Simulation summary

FeO (space group Fm-3m), +1% biaxial strain in the (001) plane
functional: PW91
volume: 10.1 Å³/atom
measured: unstrained FeO (Fm-3m): volume = 10.12 Å³/atom (298 K, diffraction)

SbS₂ (space group C2/c)
functional: PBEsol
first-shell ⟨d⟩ at the S site: 2.558 angstrom

BiAuSe₂ (space group P3m1)
functional: LDA
remark: doubtful: it includes the strain energy of another functional's geometry
E_f: 0.05 eV atom⁻¹

SnHfS₄ (space group Pc)
functional: AM05+U
mh* (harmonic average over directions): 0.520 m_0

B₄N₃P (space group Cm), -1.5% biaxial strain in the (001) plane
functional: PBEsol
lowest optical phonon frequency at Γ (imaginary shown as negative): 287.4 cm^-1
relative permittivity εr (electronic contribution, averaged over directions): 6.906
zero-frequency electronic refractive index (directional average): 2.628

MoHfCaO₆ (space group F-43m)
functional: PBEsol
volume: 13.6 Å³/atom

β-Si₃N₄ (space group P6₃/m)
functional: r2SCAN
remark: doubtful: it includes the strain energy of another functional's geometry
relative energy vs. the P31c polymorph: -3.30 meV per atom

ZrSiO₄ (space group Ima2), at 3 GPa
functional: PBE
volume: 19.3 Å³/atom
measured: ZrSiO4 (I41/amd) at ambient pressure: volume = 10.95 Å³/atom (diffraction)

Nb₂Se₅ (space group Pmm2)
functional: PBEsol
electronic density of states near the Fermi level (within about 0.4 eV): 0.478 states/eV per atom

InScO₃ (space group R32)
functional: optB88-vdW
remark: doubtful
mh* (harmonic average over directions): 1.404 m_0

SbB3N4 (space group Pmm2)
functional: PBEsol
remark: doubtful: it includes the strain energy of another functional's geometry
E_f: -0.03 eV atom⁻¹

Ni₆Fe₂GdSi₃ (space group C2/c)
functional: PBE+U
magnetization M: 0.20 μB per atom